Computed values

DFT (PBEsol) predicts that scandium copper gallium oxide (ScCu2GaO4) [P-3m1, trigonal] has a calculated Eg of 1.05 eV.
r2SCAN+SOC gives scandium monotelluride [P63/mmc, hexagonal] (biaxially strained by -0.8% in the (0001) plane) an atomic volume of 25.2 Å^3/atom. As measured, unstrained ScTe (P63/mmc) has a volume of 24.71 Å³/atom (293 K, diffraction).
r2SCAN meta-GGA predicts that Zr3ScV4Ge4 [I4mm] has an enthalpy of formation of -0.74 eV atom⁻¹.
HSE06 hybrid DFT gives iron rhodium cobalt silicide (FeRhCoSi) [F-43m, cubic] (-2% axial strain in the [001] direction) a lowest zone-centre optic mode frequency (negative when imaginary) of 217.6 1/cm.
BEEF-vdW gives barium titanium iron oxide (Ba2TiFeO6) [Fm-3m, cubic] an enthalpy of formation of -2.54 eV atom⁻¹.
DFT (PBEsol) gives W3VCN3 [P-6m2, hexagonal] an electronic density of states near the Fermi level (within about 0.2 eV) of 0.422 states/eV per atom, a Hill-averaged shear modulus GH of 256.7 GPa, a Hill-averaged Young's modulus of 632.4 GPa, an elastic stiffness coefficient c11 of 728.7 GPa, an elastic stiffness coefficient c12 of 198.7 GPa and an elastic stiffness coefficient c13 of 196.8 GPa.
SG4 gives tellurium trioxide [P6322, hexagonal] an atomic volume of 11.1 Å^3/atom. In the lab, TeO3 (R-3c) shows a volume of 11.35 Å³/atom (diffraction).
DD-r2SCANH gives Sn2SeS3 [R-3m, rhombohedral] (biaxially strained by -1.2% in the (0001) plane) a calculated minimum direct band gap of 1.892 eV.
GFN1-xTB (tight binding) gives PbSi4C5 [P3m1, trigonal] a calculated Eg of 1.59 eV.
PET-MAD-S 1.6 (machine-learned potential) predicts that the Ta-Nb compound Ta2Nb7 [C2/m, monoclinic] has an atomic volume of 18.2 Å^3/atom.
DFT (PBEsol) predicts that Sn2Si3C4Ge [R3m, rhombohedral] (at p = 1.5 GPa) has an atomic volume of 14.2 Å^3/atom.
HSE06 hybrid DFT predicts that MgCdSTe [P3m1] (+0.5% uniaxial strain along [0001]) has an atomic volume of 29.2 Å^3/atom.
r2SCAN+D3(BJ) predicts that molybdenum diphosphide [C2/m, monoclinic] (biaxially strained by +1.5% in the (001) plane) has an atomic volume of 14.7 Å^3/atom.
DFT (PBEsol) gives indium tin fluoride (InSnF5) [Immm, orthorhombic] (biaxially strained by +1.5% in the (001) plane) (remark: doubtful: two programs disagree under PBEsol) a calculated Eg of 2.01 eV.
r2SCAN meta-GGA predicts that ScB4N5 [I-4m2, tetragonal] (in the AlB4N5 lattice) (remark: without LO-TO splitting) has a highest optical phonon frequency at Γ of 1222 1/cm.
r2SCAN meta-GGA predicts that the Ta-Ni-Al compound TaNiAl [Imma, orthorhombic] (in the TaAgAl lattice) has an average nearest-neighbour interatomic distance of 2.710 Å and an average distance from the Ni site to its 6 nearest neighbors of 2.581 Å.
DFT (PBEsol) predicts that the Sr-Pt-Ag compound SrPt4Ag [F-43m, cubic] (in the CaPt4Ag lattice) has an electronic density of states near the Fermi level (within about 0.2 eV) of 0.582 states/eV per atom, a Drude plasma energy ħω_p averaged over directions of 4.145 eV and a bulk resistivity × MFP, directional mean of 15.23 10⁻¹⁶ Ω m².
MS-B86bl gives indium gallium aluminum arsenide (In2GaAlAs4) [I-4, tetragonal] an atomic volume of 26.0 Å^3/atom.
DFT (PBEsol) predicts that vanadium titanium molybdenum silicide (V2TiMoSi4) [Pm, monoclinic] has an atomic volume of 13.5 Å^3/atom.
r2SCAN meta-GGA gives WIr3 [Pm-3m] an atomic volume of 14.6 Å^3/atom. In experiments on WIr3 (P63/mmc), the volume is 14.35 Å³/atom (diffraction).
MACE-MPA-0 (machine-learned potential) predicts that RhNaKRbH6 [P3m1, trigonal] has an enthalpy of formation of -0.37 eV atom⁻¹.
r2SCAN meta-GGA gives SrCsH2F [P4/mmm, tetragonal] (at p = 0.5 GPa) a lowest zone-centre optic mode frequency (negative when imaginary) of 48.57 1/cm, a mean high-frequency relative permittivity of 2.766, a directionally averaged long-wavelength refractive index of 1.663 and a birefringence Δn (ne − no) of -0.010.
DFT-LDA gives calcium gold copper phosphide (Ca2AuCuP2) [P-6m2, hexagonal] (biaxially strained by -0.5% in the (10-10) plane) a calculated Eg of 0.00 eV.
HSE06 hybrid DFT predicts that Mg4SSeTe2 [P3m1, trigonal] has a me* of 0.23 m0.